First-principles data

DFT (LDA) run on trigonal CoN2 [P-3m1], using the CoO2 cell parameters finished: density of states within about 0.2 eV of the Fermi level = 1.105 states/eV per atom, mean Fermi velocity = 2.818 10⁵ m/s
DFT-PBEsol run on monoclinic Sn2GeSiO8 [P2/m] finished: static permittivity = 13.6
DFT-PBEsol run on tetragonal MoAg [P4/mmm], (001) biaxial strain, ε = +1.2% finished: computed band gap = 0.00 eV
DFT (r2SCAN) run on tetragonal Cs2SiBrI5 [I4mm] finished: energy of formation = -1.18 eV/atom
DFT-PBEsol run on IrO2 [P42/mnm] finished: volume = 10.6 Å³/atom; vs observed: volume 10.68 Å³/atom (diffraction)
DFT-PBEsol run on orthorhombic HfVO4 [Cmmm] finished: longest distance from O to its first shell of neighbours = 2.081 Å
SevenNet-l3i5 (machine-learned potential) run on trigonal SrCa2F6 [P-3m1] finished: bulk modulus = 76 GPa
DFT-PBEsol run on monoclinic SiO2 [C2/c] finished: mean electron mass = 0.55 m_e; vs observed: SiO2 (amorphous): electron mass 0.5 m_e (film, tunnelling effective mass, thermally grown thin oxide, Fowler-Nordheim tunnelling)